{"formula": "hexagonal AuV4C2S(11-20) slab", "sg": "P-6m2", "case": "4.5 Å slab", "xc": "DFT-HSE06", "calculated band gap [eV]": 0.00}
{"formula": "tetragonal Ti3Sb(101) slab", "sg": "I4/mcm", "case": "4.6 Å slab", "xc": "r2SCAN+SOC", "work function Φ [eV]": 3.71}
{"formula": "tetragonal AlPt5Hf", "sg": "P4/mmm", "case": "Ni-on-Pt substitution (Ni_Pt) (11-fold site), substituted fraction x = 1/20", "xc": "DFT-r2SCAN", "lattice parameter along the a axis [Å]": 3.983, "cell length c [Å]": 7.058, "mean distance between the dopant and its 11 nearest neighbours [Å]": 2.746, "relative change in mean atomic volume [%]": -0.842}
{"formula": "Pb3Th", "case": "(111) surface slab, ~11 Å thick, outermost Pb replaced by Bi", "xc": "optB86b-vdW", "work function Φ [eV]": 4.10}
{"formula": "tetragonal Zn4AuCa2Si3", "sg": "P-4m2", "case": "neutral Si vacancy (V_Si) (8-fold site), 30-atom supercell, elemental reference states", "xc": "DFT-r2SCAN", "defect formation enthalpy ΔHf [eV]": 1.20}
{"formula": "tetragonal Pd2VTa", "sg": "P4mm", "xc": "DFT-r2SCAN", "magnetic moment [μB per atom]": 0.16}
{"formula": "tetragonal InCe2Ge2", "sg": "P4/mbm", "xc": "DFT-PBEsol", "cell volume per atom [Å3/atom]": 23.3, "lab value": "volume 25.06 Å³/atom (diffraction)"}
{"formula": "HfSn2S2Se4", "sg": "C2/m", "case": "sheet, 1 layer", "xc": "HLE17", "ionization potential [eV]": 7.46}
{"formula": "monoclinic Bi2Te2Se(010) slab", "sg": "P21/m", "case": "8.7 Å slab", "xc": "SG4", "ionization potential [eV]": 5.18}
{"formula": "orthorhombic Co3Si", "sg": "Cmcm", "xc": "DFT-r2SCAN", "cell volume per atom [Å3/atom]": 10.5}
{"formula": "rhombohedral InNaSe2", "sg": "R-3m", "xc": "DFT-HSE06", "cell volume per atom [Å3/atom]": 24.1, "lab value": "volume 23.79 Å³/atom (diffraction)"}
{"formula": "monoclinic Cd4MgSe5", "sg": "Cm", "xc": "DFT-PBEsol", "calculated direct gap Eg,dir [eV]": 0.838}